1. orthorhombic HFeSe<sub>2</sub>(010) in Pnnm, orthorhombic, 5.9 Å thick layer: DFT (LDA) density of electronic states g(E) within roughly 0.2 eV on either side of the Fermi level 0.911 states/eV per atom, spin polarisation near the Fermi level -62.87 %, largest single-site spin moment (m<sub>max</sub>) 1.851 μB
2. monoclinic ordered W<sub>0.125</sub>Mo<sub>0.875</sub>N in Cm, monoclinic, neutral vacancy on the Mo sublattice (VMo) (site 3 of 5), 32-atom simulation cell, with respect to the elemental phases: PET-OMAD-S (machine-learned potential) defect formation enthalpy ΔH<sub>f</sub> 1.33 eV
3. rock-salt LaSb in Fm-3m, cubic: MACE-MPA-0 (machine-learned potential) atomic volume 35.3 Å3/atom [measured: volume = 33.93 Å³/atom (diffraction)]
4. triclinic InGa<sub>5</sub>As<sub>2</sub>Sb<sub>4</sub> in P1, triclinic: DFT-PBE unit cell dimension a 4.339 Å, lattice parameter b 7.524 Å, c lattice constant 11.49 Å
5. rhombohedral ordered AlAs<sub>0.5</sub>Sb<sub>0.5</sub>(11-20) in R3m, rhombohedral, 4.2 Å thick layer: r²SCAN+rVV10 valence band maximum below the vacuum level 5.67 eV
6. Ta2Nb2CN3 in P3m1: PET-OMat-S (machine-learned potential) atomic volume 10.9 Å3/atom
7. tetragonal Pb<sub>3</sub>Si<sub>2</sub>C(100) in I-4m2, tetragonal, 6.2 Å thick layer: DFT (LDA) density of electronic states g(E) within roughly 0.2 eV on either side of the Fermi level 0.420 states/eV per atom
8. FeSi-type RuSi, Sb at the Si position (SbSi), 1 out of 16: DFT (r2SCAN) (remark: doubtful: it includes the strain energy of another functional's geometry) substitutional energy 2.29 eV
9. CdZnSe2 in R3m, (11-20) surface, 8.3 Å film: WC calculated smallest direct gap 1.583 eV [measured: bulk CdZnSe2 (alloy, F-43m): band gap = 2.1 eV (experimental value quoted from Adachi's 2009 compilation)]
10. orthorhombic MgCd<sub>2</sub>ZnS<sub>2</sub>O<sub>2</sub> in Amm2, orthorhombic: DFT-PBE atomic volume 19.6 Å3/atom
11. rhombohedral BaTiO<sub>3</sub>, neutral vacancy on the Ti sublattice (VTi), -1.6% biaxial (0001) strain, 35-atom supercell, elemental reference states: PET-OMat-S+D3(BJ) (machine-learned potential) defect formation enthalpy ΔH<sub>f</sub> 14.00 eV
12. SnGeSi10 in Cm, P substituting for Si (site 8 of 10), 3.33% P: DFT (r2SCAN) unit cell dimension a 14.47 Å, lattice parameter b 3.928 Å, c lattice constant 9.317 Å, average bond length at the dopant site (4 nearest neighbors) 2.354 Å, per-atom volume change ΔV/V<sub>0</sub> -0.532 %